Simulation summary

With r2SCAN, we obtain for Pb7SnTe8 [Fm-3m] a formation energy from the elements of -0.48 eV per atom. Calculations on barium cadmium oxide (BaCd2O3) [No. 164] with PBEsol+D3 (remark: doubtful) yield a hole conductivity effective mass (directional harmonic mean) of 1.020 m_e. Calculations on intermetallic Au3Cu2 [No. 12] with r²SCAN+SOC yield a V/N of 15.1 Å^3/atom. With PET-OMat-S (machine-learned potential), we obtain for PbSi4C [No. 44] (-2.4% strain applied along the [010] axis) (remark: without LO-TO splitting) a highest optical phonon frequency at Γ of 558 cm^-1. With rSCAN, we obtain for MoAs [P4/nmm] a density of electronic states g(E) within roughly 0.2 eV on either side of the Fermi level of 0.519 states/eV per atom and a Fermi-surface average of vF of 5.463 10⁵ m/s. With WC, we obtain for calcium yttrium indium sulfide (CaY2InS) [No. 123] a density of electronic states g(E) within roughly 0.2 eV on either side of the Fermi level of 0.422 states/eV per atom, a shear modulus (VRH average) of 38.29 GPa, a Young's modulus (Voigt–Reuss–Hill average) of 95.07 GPa, an elastic stiffness coefficient c11 of 168.0 GPa, an elastic stiffness coefficient c12 of 18.18 GPa and an elastic stiffness coefficient c13 of 12.25 GPa. Calculations on beta-V2O5 ((001) biaxial strain, ε = -2.4%) with HSE06+D3(BJ) yield a V/N of 11.0 Å^3/atom. Experiment gives unstrained V2O5 (Pmmn) a volume of 12.91 Å³/atom (diffraction). With r2SCAN, we obtain for Cs2PbCl2At2 [No. 139] (external pressure of 3 GPa) a frequency of the lowest Γ-point optical mode (negative values denote imaginary frequencies) of 24.45 cm^-1, an ε∞ (isotropic average) of 4.157 and a static refractive index n(0) averaged over directions of 2.039. Calculations on YFClI [No. 160] with HSE06+D3(BJ) yield a calculated direct band gap of 3.790 eV, a shear modulus (VRH average) of 18.26 GPa, a Young's modulus (Voigt–Reuss–Hill average) of 46.89 GPa, an elastic stiffness coefficient c11 of 108.1 GPa, an elastic stiffness coefficient c12 of 48.40 GPa and an elastic stiffness coefficient c13 of 10.66 GPa. Calculations on rubidium niobium oxide (Rb3NbO4) [No. 139] with LDA (remark: doubtful: it includes the strain energy of another functional's geometry) yield a formation energy from the elements of -1.86 eV per atom. Calculations on cesium silver titanium sulfide (Cs2Ag2TiS4) [No. 21] with HSE12s+SOC yield an electron effective mass m* of 0.71 m_e. Calculations on intermetallic ScRhZn4 [No. 216] with PET-OMAD-S (machine-learned potential) yield a V/N of 14.1 Å^3/atom. With PBEsol, we obtain for ScNiF6 [R-3] (at 1.5 GPa) a density of electronic states g(E) within roughly 0.2 eV on either side of the Fermi level of 0.562 states/eV per atom, a spin polarization near EF of 100 % and a largest single-site spin moment (m_max) of 0.799 μ_B. With LDA, we obtain for silver cadmium scandium selenide (AgCdScSe3) [No. 8] (remark: doubtful) a hole conductivity effective mass (directional harmonic mean) of 0.481 m_e. Calculations on titanium ruthenium antimonide (Ti2Ru3Sb2) [No. 160] with r2SCAN (remark: without LO-TO splitting) yield a highest optical phonon frequency at Γ of 271 cm^-1. Calculations on intermetallic Au2TiAl [No. 225] (at the lattice parameters of Zr2TiAl) with r2SCAN yield a frequency of the lowest Γ-point optical mode (negative values denote imaginary frequencies) of 16.72 cm^-1.